| Formula | Symmetry | Case | Theory | Remark | Result | experiment |
|---|---|---|---|---|---|---|
| orthorhombic FeNi4PdPt2 | Pmmm | - | DFT (LDA) | - | mass per unit volume 13.63 g/cm³; average nearest-neighbour interatomic distance 2.511 Å; cell parameter a 3.560 Å; lattice constant b 3.676 Å; cell length c 7.330 Å; mean Pd-site bond distance (CN = 12) 2.610 Å | - |
| cubic Cl6CsGeNa | F-43m | +1.6% biaxial strain in the (110) plane | DFT-PBEsol | - | mass per unit volume 2.728 g/cm³; average nearest-neighbour interatomic distance 2.501 Å; minimum first-shell distance around Cs 3.563 Å; maximum distance from Cs to its first-shell neighbors 3.666 Å; (110) out-of-plane strain -1.349 % | - |
| rhombohedral CrCuFe2Ti4 | R3m | - | DFT-PBE | - | mass per unit volume 6.441 g/cm³; average nearest-neighbour interatomic distance 2.536 Å; cell parameter a 4.252 Å; cell length c 20.68 Å; mean Cu-site bond distance (CN = 14) 2.786 Å | - |
| cubic NaPb | Pm-3m | - | DFT-r2SCAN | - | mass per unit volume 7.022 g/cm³; average nearest-neighbour interatomic distance 3.282 Å; cell parameter a 3.790 Å; shortest interatomic distance involving Pb 3.282 Å | - |
| monoclinic SSe3Sn4 | Pm | - | rev-vdW-DF2 | - | mass per unit volume 5.794 g/cm³; average nearest-neighbour interatomic distance 2.733 Å; lattice constant b 4.136 Å; cell length c 11.55 Å; β (conventional cell) 90.10 deg; mean Sn-site bond distance (CN = 3) 2.765 Å | - |
| rhombohedral AsLiSe2 | R-3m | - | DFT-r2SCAN | - | mass per unit volume 4.842 g/cm³; average nearest-neighbour interatomic distance 2.723 Å; cell parameter a 3.841 Å; mean Li-site bond distance (CN = 6) 2.775 Å | - |
| orthorhombic PtSn8Zn | C222 | - | DFT-PBE | - | mass per unit volume 7.864 g/cm³; average nearest-neighbour interatomic distance 2.842 Å; cell parameter a 6.547 Å; lattice constant b 11.91 Å; cell length c 6.554 Å; mean Pt-site bond distance (CN = 8) 2.837 Å | - |
| tetragonal PZT 50/50 (Pb2ZrTiO6) | I4mm | - | DFT-PBEsol | - | mass per unit volume 8.092 g/cm³; average nearest-neighbour interatomic distance 2.046 Å; cell parameter a 5.663 Å; cell length c 8.313 Å; mean Zr-site bond distance (CN = 6) 2.105 Å | - |
| trigonal cobalt(III) chloride (CoCl3) | P3_212 | - | rVV10 | doubtful: the cells may differ in a second way, such as a distortion that only some of them made, so their differences needn't come from the stated change | mass per unit volume 3.311 g/cm³; cell length c 17.11 Å | - |
| cubic CdMg3Se4 | P-43m | - | DFT-PBE | - | mass per unit volume 3.772 g/cm³; average nearest-neighbour interatomic distance 2.607 Å; cell parameter a 6.043 Å; mean Se-site bond distance (CN = 4) 2.617 Å | - |
| CdVBi2 | R-3m | - | DFT-PBEsol | - | mass per unit volume 10.05 g/cm³; average nearest-neighbour interatomic distance 2.909 Å; cell parameter a 3.521 Å; cell length c 26.83 Å; mean V-site bond distance (CN = 6) 2.789 Å | - |
| cubic niobium nitride (NbN) | Fm-3m | - | DFT-PBEsol | - | mass per unit volume 8.464 g/cm³; average nearest-neighbour interatomic distance 2.189 Å; cell parameter a 4.378 Å; mean Nb-site bond distance (CN = 6) 2.189 Å | density = 8.47 g/cm³ (δ, cubic, B1 (rock-salt), calculated from X-ray lattice constants), a = 4.41 Å (NaCl type (B1)) |
| yellow-phase cesium lead iodide | - | - | DFT-PBEsol | - | mass per unit volume 5.511 g/cm³; average nearest-neighbour interatomic distance 3.291 Å; cell parameter a 10.38 Å; lattice constant b 4.754 Å; cell length c 17.60 Å; mean distance between the I site and its first-shell neighbors 3.222 Å | a = 10.45, b = 4.796, c = 17.76 Å (single crystal, 295 K, single-crystal X-ray diffraction, on the paper's own axes) |
| Zr2Nb2Si3Ge | Pm | - | DFT-PBEsol | - | mass per unit volume 6.477 g/cm³; average nearest-neighbour interatomic distance 2.627 Å; cell parameter a 4.754 Å; lattice constant b 3.680 Å; cell length c 7.696 Å; β (conventional cell) 90.47 deg | - |
| rock-salt silicon carbide | Fm-3m | - | rev-vdW-DF2 | - | mass per unit volume 3.980 g/cm³; average nearest-neighbour interatomic distance 2.030 Å; cell parameter a 4.060 Å; shortest interatomic distance involving Si 2.030 Å | SiC (α, P63mc): density = 3.15 g/cm³ (single crystal, whisker) |
| SbZn3 | Pm-3m | - | DFT-PBEsol | - | mass per unit volume 7.364 g/cm³; average nearest-neighbour interatomic distance 2.937 Å; cell parameter a 4.154 Å; mean Sb-site bond distance (CN = 12) 2.937 Å | - |